Simulation summary

GaAl₃B₂P₆ (P3m1, no. 156), on the lattice of GaAl3B2As6 | hybrid DFT (HSE06) | calculated smallest direct gap 1.477 eV
CsNbCl6 (R-3), at 2 GPa | hybrid DFT (HSE06) | calculated smallest direct gap 3.480 eV
Al₄P₂AsSb (Amm2, no. 38), -1.5% biaxial strain in the (001) plane | MGGAC | calculated smallest direct gap 1.357 eV
GeO₂ (I4̄, no. 82) | evGW@r2SCAN | calculated smallest direct gap 7.801 eV; vs measured: GeO2 (rutile, P42/mnm): band gap = 4.68 eV (10 K, optical absorption)
barium thallium vanadium oxide (Ba₂TlVO₆) (I4/m, no. 87), on the lattice of Ba2TlNbO6 | hybrid DFT (HSE06) (remark: doubtful) | calculated smallest direct gap 2.110 eV
GeSi₃ (R3m, no. 160) | DFT (r2SCAN) | calculated smallest direct gap 1.457 eV
chalcopyrite MgGeAs₂ | hybrid DFT (HSE06) | calculated smallest direct gap 1.497 eV
lanthanum molybdenum oxide (La₆MoO₁₂) (R3̄, no. 148), +1.5% biaxial strain in the (10-10) plane, other dimensions held | DFT (LDA) | calculated smallest direct gap 2.512 eV
MgZrSe2 (P63/mmc) | hybrid DFT (HSE06) | calculated smallest direct gap 1.290 eV
CuHg₂GaTeS₃ (P1, no. 1) | hybrid DFT (HSE06) | calculated smallest direct gap 0.858 eV
MgZn₄Se₃Te₂ (R3m, no. 160), -1% biaxial strain in the (0001) plane | hybrid DFT (HSE06) | calculated smallest direct gap 1.531 eV | energy relative to the unstrained cell 1.706 meV/atom | mean in-plane stress, positive in tension -1.058 GPa
hafnium oxide (HfO₂) (C2/m, no. 12) | MS-PBEl | calculated smallest direct gap 5.534 eV; vs measured: HfO2 (monoclinic, P21/c): smallest direct gap = 5.61 eV (powder, 300 K, diffuse reflectance)
β-GaS (P63/mmc), +3.6% shear strain between [1-100] and [0001] | evGW0@r2SCAN | calculated smallest direct gap 3.363 eV; vs measured: unstrained GaS (P63/mmc): smallest direct gap = 2.92 eV (modulated reflectance at room temperature)
gold aluminum gallium sulfide (Au₂AlGaS₄) (I4̄, no. 82), on the lattice of Ag2AlGaS4 | OFR2 | calculated smallest direct gap 0.477 eV
Rb₂Li₄PSb (Pmm2, no. 25) | QSGW | calculated smallest direct gap 1.987 eV
BaHSCl (P6₃mc, no. 186) | hybrid DFT (HSE06) | calculated smallest direct gap 4.891 eV